DFT results

At the HISS level, MnFe2Cd in P4/mmm, No. 123 shows a density of states N(E) averaged over approximately E_F ± 0.2 eV of 0.423 states/eV per atom, a spin polarization ratio near the Fermi energy of -44.11 % and a maximum local spin moment of 4.280 Bohr magnetons. According to r²SCAN, Mg3Y3AuSi2 in P-62m, No. 189 has a volume of 21.6 Å³/atom. According to PBEsol+D3(BJ), NaHS in Pmc21, No. 26 has a theoretical bandgap energy of 3.02 eV. According to optB88-vdW, Co2Ga2Se5 in P-3m1 (at 1.5 GPa) has a net magnetic moment μ of 0.23 μB/atom. According to rSCAN, Sc2RuPd in Fm-3m, No. 225 (lattice fixed to that of Sc2RuNi) has a density of states N(E) averaged over approximately E_F ± 0.2 eV of 0.336 states/eV per atom and a mean Fermi speed of 5.266 10⁵ m/s. According to rev-vdW-DF2, CsCl-type FeAl has a volume of 11.7 Å³/atom. In experiments on it, the volume is 12.32 Å³/atom (diffraction). According to rVV10, CdS in Cmcm, No. 63 has an enthalpy of formation of -0.52 eV per atom. As measured, CdS (α (hexagonal), P63mc) has a formation enthalpy of -162 kJ/mol (298 K). According to r²SCAN, K2PdF3Br in Amm2, No. 38 has a volume of 20.1 Å³/atom. According to r²SCAN, FeCo2Ni5 in Cmmm has an enthalpy of formation of -0.04 eV per atom. At the rev-vdW-DF2 level, ZrS3 in Cmcm, No. 63 (pressure: 4.5 GPa) shows a volume of 19.4 Å³/atom. At the vdW-DF-cx level, CaLaZn in I4mm, No. 107 shows a volume of 28.9 Å³/atom. According to AM05, Ti3Co5Al2 in P4/mmm, No. 123 (remark: doubtful: it includes the strain energy of another functional's geometry) has an enthalpy of formation of -0.51 eV per atom. At the r²SCAN level, Pt6ZnSb in P4/mmm, No. 123 ((001) biaxial strain, ε = -2.4%) shows a density of states N(E) averaged over approximately E_F ± 0.2 eV of 0.498 states/eV per atom, an E_strain of 16.50 meV/atom and a ⟨σ_∥⟩ (tension positive) of -7.526 GPa. At the r2SCAN+D3(BJ) level, CBrN in Pmmn, No. 59 shows an enthalpy of formation of 0.38 eV per atom. Experiment gives it a formation enthalpy of 33.58 kcal/mol (298 K). According to HSE06, PbSn2Mg2Te5 in I4mm (+3% uniaxial strain along [110]) has a length of lattice vector a of 4.503 Å, a lattice parameter c of 30.78 Å, a density of 6.023 g/cc, an average distance from each atom to its closest neighbor of 2.983 Å, a minimum first-shell coordination distance d_min of Pb of 3.135 Å and a first-shell Pb bond distance (max.) of 3.235 Å. According to CHGNet 0.3.0 (machine-learned potential), SrNiCoSn2 in P4/nmm, No. 129 has a volume of 20.9 Å³/atom. According to PBEsol, ZnHg2SSe2 in Cmc21, No. 36 has a bulk modulus K of 58 GPa. At the HSE06 level, zincblende CdSe in F-43m, No. 216 shows a theoretical bandgap energy of 1.57 eV. Measurements on it find a band gap of 1.7 eV (sphalerite, 300 K, direct). At the PBEsol level, In2Ga2NSb3 in P4mm (remark: doubtful: the cells may differ in a second way, such as a distortion that only some of them made, so their differences needn't come from the stated change) shows a volume of 23.3 Å³/atom. According to HSE06, LaAgSeSO8 in P3m1, No. 156 ((0001) biaxial strain, ε = +1.2%) has a length of lattice vector a of 5.439 Å, a lattice parameter c of 7.584 Å, a density of 4.151 g/cc, an average distance from each atom to its closest neighbor of 1.713 Å, a minimum first-shell coordination distance d_min of S of 1.471 Å and a first-shell S bond distance (max.) of 1.472 Å. According to PBEsol, Nb5In3 in Cmmm, No. 65 has a volume of 18.6 Å³/atom. At the r²SCAN level, Hf3Zr3GaBi2 in P-62m, No. 189 ((11-20) biaxial strain, ε = +3%) shows an out-of-plane strain ε_⊥ for the (11-20) orientation of -2.179 %. At the r²SCAN level, Sr3Fe2O4Br2 in I4/mmm, No. 139 shows an elastic constant C13 of 20.13 GPa, an elastic constant C33 of 24.73 GPa, an elastic constant C44 of 26.79 GPa, a maximum local spin moment of 3.487 Bohr magnetons, a Voigt-Reuss-Hill Poisson ratio ν_VRH of 0.203 and a polycrystalline longitudinal elastic wave velocity v_l of 4.073 km s⁻¹. According to r²SCAN, CaZnBiSb in I4/mmm, No. 139 ((100) biaxial strain, ε = +0.5%) has a theoretical bandgap energy of 0.00 eV. According to optB88-vdW, HfTi2PdNi3P4 in Pm, No. 6 (pressure: 6 GPa) has a density of states N(E) averaged over approximately E_F ± 0.4 eV of 0.371 states/eV per atom. According to PBEsol, HfB12 in Fm-3m has an enthalpy of formation of -0.20 eV per atom. At the PBEsol level, Zr6CuSn in Pm-3, No. 200 shows a lowest q = 0 optical phonon frequency ν_opt (minus sign if imaginary) of 105.9 cm^-1. At the r²SCAN level, LaNiAl in C2/m, No. 12 (+1.12% shear deformation between [010] and [100]) shows an average distance from each atom to its closest neighbor of 2.524 Å, a minimum first-shell coordination distance d_min of Ni of 2.461 Å and a first-shell Ni bond distance (max.) of 2.805 Å. At the TASK level, AgCuHgSiS4 in I-4 shows a CBM effective mass of 0.25 m0. According to GFN1-xTB (tight binding), Si5Ge6C in Pm, No. 6 has a volume of 21.3 Å³/atom. According to r2SCAN+D4, C4S6 in P21/c, No. 14 (pressure: 1.5 GPa) (remark: doubtful) has a CBM effective mass of 1.10 m0. According to HISS, CuZnS2O8 in C2/m, No. 12 ((001) biaxial strain, ε = +1.5%) has a theoretical bandgap energy of 4.33 eV.